First-principles data

At the r²SCAN level, Ca3LaTa4C2N6 (R-3m) shows a density of 8.92 g/cc, a decomposition energy (negative if stable) of 143 meV per atom, an atomization energy per atom of 6.53 eV/atom and a DOS(EF) of 0.27 per eV per atom.

At the r2SCAN+rVV10 level, the (010) surface of orthorhombic SiS2 (Ibam) shows a surface energy per unit area of 0.13 J/m2.

According to r2SCAN+rVV10, Ta3Te4 (P63/m) has a shear modulus of 44 GPa and an elastic modulus of 110 GPa.

According to r2SCAN+rVV10, rhombohedral NdAlO3 has a ΔEf of -3.67 eV/atom. Measurements on it find a formation enthalpy of -1794.1 kJ/mol (perovskite, 298 K).

According to r²SCAN, K2WMo2ReO12 (R-3m) has a net magnetization of 0.00 μ_B/atom.

At the PBE0 level, CaTa2O6 (P-31m) shows a cell volume per atom of 13.4 A^3/atom. Measurements on CaTa2O6 (Pnma) find a volume of 12.41 Å³/atom (diffraction).

At the r²SCAN level, MnGa2Al2 (Pn-3m) shows a density of 4.72 g/cc, a decomposition energy (negative if stable) of 73 meV per atom, an atomization energy per atom of 3.31 eV/atom and a DOS(EF) of 0.25 per eV per atom.

At the r²SCAN level, Ti5ON4 (P63/mmc) shows a net magnetization of 0.00 μ_B/atom.

According to G₀W₀@r2SCAN (with r2SCAN's spin-orbit coupling added), Zn4SeS3 (I-42m) has a calculated direct bandgap Eg,dir (G0W0 with SOC) of 3.38 eV and a calculated energy of the minimum direct gap above Eg in G₀W₀ with SO coupling of 0.00 eV.

According to r²SCAN, Mo2Tc2C (R-3m) has a net magnetization of 0.00 μ_B/atom.

According to r2SCAN+rVV10, the (100) surface of AgAuS2 (C2/m) has an ionization energy of 5.69 eV.

According to r2SCAN+rVV10, Sc2BiTe (Pbcm) has a cell volume per atom of 26.4 A^3/atom.

At the r²SCAN level, Ti4GeN2 (Cmcm) shows a bulk elastic modulus of 201 GPa.

At the r²SCAN level, CaCo4 (I4/mmm) shows a maximum atomic magnetic moment μ_max of 1.92 μ_B, a saturation magnetization of 1.05 T, a magnitude of the spin polarisation P at the Fermi energy of 54 % and an energy change from FM to the most stable non-FM ordering of 76 meV per magnetic atom.

According to r2SCAN+rVV10, Li3Pb2Lu3Te8 (R-3m) has a cell volume per atom of 29.8 A^3/atom.

According to r²SCAN, LaBi3Ge3Se3S9 (R3c) has a bulk elastic modulus of 37 GPa.